{"compound": "ReMo2WSe8", "space_group": "Pm, #6", "method": "rev-vdW-DF2", "remark": "doubtful: it includes the strain energy of another functional's geometry", "formation energy [eV/atom]": -0.45}
{"compound": "Ni5Co", "space_group": "Cmmm, #65", "method": "DFT-PBEsol", "remark": "without LO-TO splitting", "highest zone-center phonon [cm-1]": 299}
{"compound": "CaSrBa2O4", "space_group": "P4/mmm, #123", "method": "DFT-PBEsol", "electron effective mass [m_e]": 0.52}
{"compound": "(010) tungsten diarsenide surface", "space_group": "C2/m, #12", "system": "8.2 Å thick film", "method": "DFT (LDA)", "density of states within about 0.2 eV of the Fermi level [states/eV per atom]": 0.544}
{"compound": "LaBS3", "space_group": "P21/m", "system": "(100) surface, 10.0 Å film", "method": "LAK", "calculated band gap [eV]": 2.22, "experimental value": "bulk LaBS3 (Pna21): band gap = 3.18 eV"}
{"compound": "Y2ZrSb3", "space_group": "I4/mmm", "system": "(100) surface, 8.5 Å film", "method": "DFT-r2SCAN", "surface energy [J/m2]": 1.05}
{"compound": "V3Ag2S6Te", "space_group": "P-62m, #189", "system": "N_S center (4-fold site), x_N = 16.7%", "method": "DFT-r2SCAN", "lattice constant a [Å]": 5.452, "lattice constant c [Å]": 7.934, "mean distance from the doped site to its 4 nearest neighbours [Å]": 2.063, "change in volume per atom [%]": -4.168}
{"compound": "AlHfC2", "space_group": "P4/mmm, #123", "method": "HISS", "density of states within about 0.4 eV of the Fermi level [states/eV per atom]": 0.439}
{"compound": "Ga2AgPt", "space_group": "Pmc21, #26", "method": "DFT-r2SCAN", "volume [Å³/atom]": 16.8}
{"compound": "(10-10) CuRh4Sc3 surface", "space_group": "R-3m, #166", "system": "6.4 Å thick film", "method": "DFT-PBEsol", "work function [eV]": 3.95}
{"compound": "RhNi3Ge4", "space_group": "Pm", "system": "neutral Rh vacancy, 32-atom cell, from the pure elements", "method": "rev-vdW-DF2", "remark": "doubtful: it includes the strain energy of another functional's geometry", "formation energy [eV]": 1.46}
{"compound": "In3Sc2Ca", "space_group": "P4/mmm, #123", "system": "La_Ca center, on 1 of 4 sublattice sites", "method": "DFT (LDA)", "density of states within about 0.4 eV of the Fermi level [states/eV per atom]": 0.718}
{"compound": "(010) MoWZrN2 surface", "space_group": "Cc, #9", "system": "5.2 Å thick film", "method": "DFT-HSE06", "remark": "doubtful: it includes the strain energy of another functional's geometry", "surface energy [J/m2]": 2.33}
{"compound": "V5Au", "space_group": "P2/m", "method": "DFT-PBEsol", "remark": "doubtful: it relaxed to a cell whose proportions differ from the given one's by over 8%", "density of states within about 0.4 eV of the Fermi level [states/eV per atom]": 1.023, "shear modulus (Hill average) [GPa]": 76.20, "Young's modulus (Hill average) [GPa]": 203.2, "Poisson's ratio (Hill average)": 0.333, "longitudinal speed of sound in a polycrystal [km/s]": 5.742, "transverse speed of sound in a polycrystal [km/s]": 2.873}
{"compound": "NiVO4", "space_group": "C2/c", "system": "(110) surface, 4.5 Å film", "method": "DFT-HSE06", "magnetic moment [μB/atom]": 0.17}
{"compound": "GaRh3Sc2", "space_group": "P-3m1, #164", "method": "PET-OMat-S (machine-learned potential)", "formation energy [eV/atom]": -0.95}
{"compound": "(11-20) indium monobismuthide surface", "space_group": "P-6m2, #187", "system": "15.4 Å thick film", "method": "AM05", "work function [eV]": 3.58}
{"compound": "(110) Mo5WTa4 surface", "space_group": "P4/mmm, #123", "system": "6.8 Å thick film", "method": "DFT-HSE06", "calculated band gap [eV]": 0.00}
{"compound": "SrSiO3", "space_group": "Pm-3m", "method": "CAM-B3LYP", "calculated widest gap near the Fermi level [eV]": 8.105, "calculated gap between filled and empty levels [eV]": 8.105}
{"compound": "SrLaO4", "space_group": "Cm", "system": "(010) surface, 10.1 Å film", "method": "WC", "work function [eV]": 4.25}
{"compound": "(100) SnCo2Zr2 surface", "space_group": "Cmmm, #65", "system": "7.7 Å thick film", "method": "DFT-r2SCAN", "density of states within about 0.2 eV of the Fermi level [states/eV per atom]": 0.718}
{"compound": "Sn2LaBa3O9", "space_group": "P-3m1, #164", "system": "In_Sn center, on 1 of 4 sublattice sites", "method": "DFT-r2SCAN", "substitution energy [eV]": 2.50}
{"compound": "(100) Ni2PtW surface", "space_group": "I-4m2, #119", "system": "3.6 Å thick film", "method": "DFT-HSE06", "remark": "doubtful: it includes the strain energy of another functional's geometry", "surface energy [J/m2]": 2.65}
{"compound": "Zn4Hg8Se6Te3S3", "space_group": "Cm, #8", "method": "DFT-HSE06", "remark": "doubtful: it includes the strain energy of another functional's geometry", "energy of mixing from Hg4Zn2Se3Te3 and Hg4Zn2Se3S3 in the P3m1 structure [meV/atom]": 6.224}
{"compound": "(110) half-Heusler NiZrGe surface", "system": "10.3 Å thick film", "method": "DFT-r2SCAN", "surface energy [J/m2]": 2.27}
{"compound": "Y5Ge3", "space_group": "P63/mcm, #193", "system": "Ag_Ge center, on 1 of 12 sublattice sites", "method": "MACE-MPA-0 (machine-learned potential)", "substitution energy [eV]": 1.95}
{"compound": "α-trisilicon tetranitride", "method": "PBEsol+SOC", "calculated widest gap near the Fermi level [eV]": 4.571, "calculated gap between filled and empty levels [eV]": 4.571, "experimental value": "optical gap = 5.6 eV (powder, diffuse reflectance edge)"}
{"compound": "(100) MgCaGe surface", "space_group": "P4/nmm, #129", "system": "13.1 Å thick film", "method": "DFT-r2SCAN", "electron affinity [eV]": 2.98}
{"compound": "Ti2HfGeO8", "space_group": "Pmm2, #25", "method": "DD-r2SCANH", "calculated widest gap near the Fermi level [eV]": 4.131, "calculated gap between filled and empty levels [eV]": 4.131}
{"compound": "Mg3Y4Bi", "space_group": "R-3m", "method": "DFT-PBEsol", "volume [Å³/atom]": 26.5}
{"compound": "CeH2P2O6", "space_group": "P-3m1, #164", "system": "nanosheet, 2L", "method": "HSE06+D3", "electron affinity [eV]": 4.37}
{"compound": "NbCrSrBaO6", "space_group": "F-43m, #216", "method": "rSCAN", "remark": "not the ground state", "volume [Å³/atom]": 12.6}